compound & space group & case & measured & theory & theoretical band gap [eV] \\
\hline
MgCd2Zn3Se6 & P31m & - & - & mBJ & 2.66 \\
SiO2 & P1 & -1.2% biaxial strain in the (001) plane & unstrained SiO2 (phase not stated): band gap 9.0 eV (indirect) & PBE0@PBE & 8.34 \\
YSc2InN4 & P2/m & - & - & HSE06 & 1.86 \\
ScBi2AlO6 & R3 & +1% biaxial strain in the (0001) plane & - & HSE06 & 4.17 \\
Ni3SSe2 & Cmcm & - & - & HSE06 & 0.00 \\
zincblende cadmium telluride & - & (111)-plane biaxial strain: +2% & unstrained CdTe (cubic, F-43m): band gap 1.45 eV & GW (G₀W₀@PBE) & 1.21 \\
lithium hexafluorophosphate (LiPF6) & R-3 & - & - & GGA-PBEsol & 7.59 \\
scandium aluminate (ScAlO3) & Cm & [100] axis strained by -2.4%, remaining dimensions unchanged & - & r²SCAN & 3.66 \\
monazite-type bismuth phosphate & P21/c & - & band gap 3.87 eV (powder, diffuse reflectance) & B3LYP & 5.72 \\
33R-silicon carbide & - & uniaxial [11-20] strain of -3% & unstrained SiC (33R, R3m): band gap 3.0 eV (4.2 K) & GGA-PBEsol & 1.53 \\
Ta2SbVO10 & Pm & at 5 GPa & - & LDA & 0.88 \\
magnesium germanium nitride (MgGeN2) & R3m & (0001)-plane biaxial strain: +0.8% & MgGeN2 (Pna21): band gap 4.28 eV (film, optical transmittance) & PBE0@PBE & 2.04 \\
TaNbO4 & Cmmm & at 4 GPa & - & AM05 & 0.00 \\
TiNbCo4 & F-43m & (111)-plane biaxial strain: +1.2% & - & LDA & 0.00 \\
CuZn3 & P63/mmc & - & - & AM05 & 0.00 \\
HfZrO4 & Pmmn & +1.6% biaxial strain in the (001) plane & - & GW (G₀W₀@PBE) & 5.43 \\
ordered Ge0.7Si0.3 & R3m & - & - & GGA-PBE & 0.39 \\
ordered ScGa0.5Al0.5S3 & R3 & uniaxial [0001] strain of +2% & - & GW (G₀W₀@PBE) & 2.66 \\
La2ScAlO6 & I4/m & - & - & HSE06 & 4.95 \\
ordered MoS1.5Se0.5 & P3m1 & uniaxial [11-20] strain of +3.6% & MoS1.5Se0.5 (alloy, P63/mmc): optical gap 1.79 eV (1 layer, photoluminescence) & PBE0@PBE & 1.74 \\
rutile tin dioxide & - & (001)-plane biaxial strain: +1.5% & unstrained SnO2 (rutile, P42/mnm): band gap 3.7 eV (0 K) & RPBE & 0.42 \\
FePtNi6 & P4/mmm & uniaxial [100] strain of +2% & - & GGA-PBEsol & 0.00 \\
ordered Mg0.5Cd0.5S & R3m & - & - & HSE06@PBE & 2.89 \\
ordered PtGe0.5Si0.5 & Pmn21 & (010)-plane biaxial strain: +1% & - & r²SCAN+SOC & 0.00 \\
InScNP & P3m1 & +0.75% biaxial strain in the (0001) plane & - & HSE06 & 1.62 \\
ordered Al0.25In0.75P & P-43m & - & Al0.25In0.75P (alloy, P63mc): band gap 2.05 eV (nanostructure, 300 K, cathodoluminescence) & GGA-PBEsol & 1.19 \\
ordered W0.75Mo0.25S2 & Imm2 & (010)-plane biaxial strain: +0.8% & W0.75Mo0.25S2 (alloy, P63/mmc): band gap 2.27 eV (1 layer, 300 K, scanning tunnelling spectroscopy) & GFN1-xTB (tight binding) & 1.66 \\
GeSi3 & Pmm2 & at 3 GPa & - & GGA-PBE & 0.40 \\
PbGe3Se4 & Pm & (001)-plane biaxial strain: -1.5% & - & GW (G₀W₀@PBE) & 0.60 \\
ordered Mg0.25Cd0.75Se & Amm2 & uniaxial [100] strain of +3% & - & revPBE & 0.87 \\
Bi2AuAlSe5 & P3m1 & - & - & rev-vdW-DF2 & 0.00 \\
InAlO3 & R3c & +0.5% biaxial strain in the (10-10) plane & - & GW (G₀W₀@PBEsol) & 3.81 \\